Simulation summary

According to r²SCAN-L, rock-salt InTe (under uniaxial strain of +1.2% in the [111] direction) has a volume per atom of 30.8 Å³/atom. In experiments on unstrained InTe (Fm-3m), the volume is 29.22 Å³/atom (diffraction). According to LDA, YLa7O12 in Pm, no. 6 (at 12 GPa) has a calculated band gap of 2.06 eV. According to MS-PBEl, W4Hf5 in P-3m1, no. 164 (remark: doubtful: it includes the strain energy of another functional's geometry) has a ΔH_f of 0.13 eV/atom. At the PBEsol level, GaAu3Sr in P4/nmm, no. 129 shows a C33 of 124.5 GPa, a C44 of 30.12 GPa, a Hill-averaged Poisson ratio of 0.377, a polycrystalline P-wave velocity of 3.085 km/s, a transverse sound velocity v_t of the polycrystalline aggregate of 1.371 km/s and a Debye temperature (elastic) of 165.3 K. According to r2SCAN, Cr4UC4 in I4/m, no. 87 has a bulk modulus B of 238 GPa. According to LDA, AlPdGd in P-62m, no. 189 has a magnetic moment of 2.47 μB/atom. According to HSE06, KSe3 in C2, no. 5 has a calculated min. direct gap of 2.227 eV. At the LDA level, AgCu5 in P-3m1 shows an electronic density of states near the Fermi level (within about 0.2 eV) of 0.297 states/eV per atom. According to PBEsol, AlCo3Mn2 in Cmmm, no. 65 (+1% strain along [001], no Poisson relaxation) has a mean nearest-neighbor separation of 2.430 angstrom, a min. Al–1NN distance of 2.442 angstrom and a longest Al bond length in the first coordination shell of 2.870 angstrom. At the LDA level, ordered Al0.25Ga0.75SnSe in Pm, no. 6 shows an electronic density of states near the Fermi level (within about 0.4 eV) of 0.227 states/eV per atom. According to sX-LDA, SeBr3 in Cm (at 2 GPa) has a calculated band gap of 2.01 eV. At the MACE-MPA-0 (machine-learned potential) level, AlVLa2O6 in P4/mmm, no. 123 shows a modulus of rigidity (Hill average) of 86.07 GPa, a Young's modulus (Voigt–Reuss–Hill average) of 223.4 GPa, a C11 of 306.5 GPa, a C12 of 120.9 GPa, a C13 of 127.4 GPa and a C33 of 294.4 GPa. At the PBEsol level, RhCo4Ga5 in P4/mmm (+1% uniaxial strain along [001], other dimensions held) shows a mean nearest-neighbor separation of 2.484 angstrom, a min. Ga–1NN distance of 2.468 angstrom and a longest Ga bond length in the first coordination shell of 3.159 angstrom. At the MVS level, MnScSi in Pnma, no. 62 (at the lattice parameters of ScMnGe) shows an electronic density of states near the Fermi level (within about 0.4 eV) of 0.662 states/eV per atom and a maximum spin magnetic moment on a single atom of 3.432 μB. At the MS-B86bl level, RuNbGe in P-6m2, no. 187 shows a volume per atom of 15.2 Å³/atom. According to PBEsol, A15 Nb3Sb (under uniaxial strain of +2% in the [001] direction) has a volume per atom of 18.1 Å³/atom. In experiments on unstrained Nb3Sb (Pm-3n), the volume is 18.19 Å³/atom (diffraction). At the evGW0@PBEsol level, AlInZn3S6 in R3, no. 146 shows a calculated min. direct gap of 3.389 eV. According to HSE06, GaIn2BSb4 in I-42m, no. 121 has a calculated min. direct gap of 0.253 eV. At the PBEsol level, Au3AgPd4V4 in C2, no. 5 (remark: doubtful) shows a magnetic moment of 0.01 μB/atom. According to M08-HX, C7H8S in P21 (+1.2% biaxial strain in the (010) plane) has a calculated min. direct gap of 6.726 eV. According to HSE06, Gd2S3-type Y2O3 (under uniaxial strain of -1% in the [010] direction) has a volume per atom of 12.7 Å³/atom. As measured, unstrained Y2O3 (Ia-3) has a volume of 14.91 Å³/atom (diffraction). At the PBEsol level, VAg4 in C2/m shows an average Ag-site bond length (12 nearest neighbors) of 2.847 angstrom. At the PBEsol level, TiMnPtTl in F-43m (remark: doubtful) shows a ΔH_f of -0.08 eV/atom. At the PET-OMAD-S (machine-learned potential) level, Pd3Cu2 in R-3m shows a modulus of rigidity (Hill average) of 56.62 GPa, a Young's modulus (Voigt–Reuss–Hill average) of 153.5 GPa, a C11 of 274.6 GPa, a C12 of 142.6 GPa, a C13 of 118.5 GPa and a C33 of 285.6 GPa.